Computed values

CdZn3Te4 (space group Cm), -0.75% biaxial strain in the (001) plane | WC | hole mass (harmonic mean over directions): 0.182 m_e | energy relative to the unstrained cell: 0.689 meV/atom | mean in-plane stress, positive in tension: -0.491 GPa
Nb2TaN3 (space group C2/m) | DFT-PBEsol | density of states within about 0.4 eV of the Fermi level: 0.402 states/eV per atom
PbHfO2S (space group P4/mmm), at 12 gigapascals | optB86b-vdW | calculated band gap: 1.33 eV
beta-CuBr (space group P63mc) | DFT (LDA) | volume: 20.8 Å³/atom; vs expt.: volume 23.77 Å³/atom (diffraction)
RuB2 (space group Fddd) | PET-OMat-S (machine-learned potential) | bulk modulus: 291 GPa; vs expt.: RuB2 (Pmmn): bulk modulus 281 GPa (X-ray diffraction under pressure)
Pb3HgSe4 (space group R-3m) | PET-OMat-S (machine-learned potential) | volume: 28.6 Å³/atom
T1-phase NaNbO3 (space group Cmcm) | DFT-PBE (remark: doubtful: it includes the strain energy of another functional's geometry) | energy relative to the Pm-3m structure: -13.08 meV/atom
Y2PdInPb4 (space group P4/mmm) | PBE+SOC | density of states within about 0.2 eV of the Fermi level: 0.499 states/eV per atom